{"formula": "monoclinic S2Sc2Se2Sn", "sg": "#8", "xc": "DFT (PBEsol)", "atomic volume [Å^3/atom]": 24.1}
{"formula": "Mg2CdZn2O5", "sg": "R-3m", "case": "+0.75% uniaxial strain along [1-100]", "xc": "PET-MAD-S 1.6 (machine-learned potential)", "atomic volume [Å^3/atom]": 10.2}
{"formula": "Ge2AlTaO6", "sg": "Pmm2", "xc": "HISS", "atomic volume [Å^3/atom]": 11.6}
{"formula": "hexagonal NbNiCuAl intermetallic", "sg": "#187", "xc": "HISS", "atomic volume [Å^3/atom]": 13.6}
{"formula": "orthorhombic CrNi5 intermetallic", "sg": "#65", "xc": "MACE-MPA-0 (machine-learned potential)", "atomic volume [Å^3/atom]": 11.1}
{"formula": "monoclinic Ag2GaAl2 intermetallic", "sg": "#10", "xc": "r2SCAN meta-GGA", "atomic volume [Å^3/atom]": 17.9}
{"formula": "rhombohedral PbRuF6 (lead ruthenium fluoride)", "sg": "#148", "xc": "r2SCAN meta-GGA", "atomic volume [Å^3/atom]": 15.8}
{"formula": "trigonal GeMoSi", "sg": "#153", "case": "-0.75% biaxial strain in the (0001) plane", "xc": "HISS", "atomic volume [Å^3/atom]": 13.6}
{"formula": "hexagonal LaCu3Al2 intermetallic", "sg": "#191", "xc": "HSE06 hybrid DFT", "atomic volume [Å^3/atom]": 17.4}
{"formula": "rhombohedral S", "sg": "R-3", "xc": "SevenNet-l3i5+D3(BJ) (machine-learned potential)", "remark": "doubtful: it relaxed to a cell whose proportions differ from the given one's by over 8%", "atomic volume [Å^3/atom]": 22.1, "experiment": "volume = 24.10 Å³/atom (diffraction)"}
{"formula": "hexagonal CaZrB4 (calcium zirconium boride)", "sg": "#191", "xc": "HSEsol+SOC", "atomic volume [Å^3/atom]": 11.0}
{"formula": "Fr2MnI5Cl", "sg": "I4mm", "xc": "r2SCAN meta-GGA", "atomic volume [Å^3/atom]": 42.3}
{"formula": "Ti2Ru3PtAl2", "sg": "P4/mmm", "xc": "PET-OMAD-S (machine-learned potential)", "atomic volume [Å^3/atom]": 13.8}
{"formula": "trigonal C6Si5Sn", "sg": "#156", "xc": "r2SCAN+D3(BJ)", "atomic volume [Å^3/atom]": 11.1}
{"formula": "ScGaN2", "sg": "P4/nmm", "xc": "r2SCAN+D3(BJ)", "atomic volume [Å^3/atom]": 10.4}
{"formula": "tetragonal Zn2SnSe4 (zinc tin selenide)", "sg": "#82", "xc": "DFT-LDA", "atomic volume [Å^3/atom]": 24.0}